monoclinic C3H6N8O (space group No. 14), 2 GPa by r2SCAN+D3(BJ) → mean atomic volume 8.6 Å³/atom [experiment: C3H6N8O (P21/c) at ambient pressure: volume = 9.62 Å³/atom (116 K, diffraction)]
rhombohedral HfS2 (space group No. 166) by LDA → mean atomic volume 21.0 Å³/atom
orthorhombic YAuZn (space group No. 62) by PET-OMAD-S (machine-learned potential) → mean atomic volume 19.8 Å³/atom
monoclinic Au2InBi2 (space group No. 11), biaxially strained by +1.6% in the (100) plane by PBEsol → mean atomic volume 26.0 Å³/atom